formula  symmetry  system  method  volume [Å³ per atom]  experiment
Pt2GaAl2  P3m1  -  PBEsol  15.9  -
Ga7N4As3  R3m  -  PBE  16.5  -
Ge3N4  P31c  -  PET-OMAD-S (machine-learned potential)  12.4  -
ZrS2  P63mc  -  optB88-vdW  22.9  -
wurtzite aluminum nitride  -  -1% [11-20] uniaxial strain  PET-MAD-S 1.6 (machine-learned potential)  10.3  unstrained AlN (P63mc): volume 10.43 Å³/atom (diffraction)
IrCoSi2  Pmn21  -  r2SCAN  12.8  -
Lu2NbVO8  I-4  -  SevenNet-0 (machine-learned potential)  11.9  -
RuFe2Pt  P4/mmm  +1.6% [110] uniaxial strain  PET-OMat-S (machine-learned potential)  13.3  -
FePtNi2  Pmma  -2.4% uniaxial strain along [100]  PET-OMat-S (machine-learned potential)  12.3  -
CsLiCu2Cl6  I-4m2  pressure: 1.5 GPa  PET-OMat-S (machine-learned potential)  23.3  -
Hg2STe  P3m1  (0001) plane strained biaxially by +1%  r2SCAN  31.1  -
PbGe2C  R3m  (11-20) plane strained biaxially by +0.8%  PET-MAD-S 1.6 (machine-learned potential)  21.2  -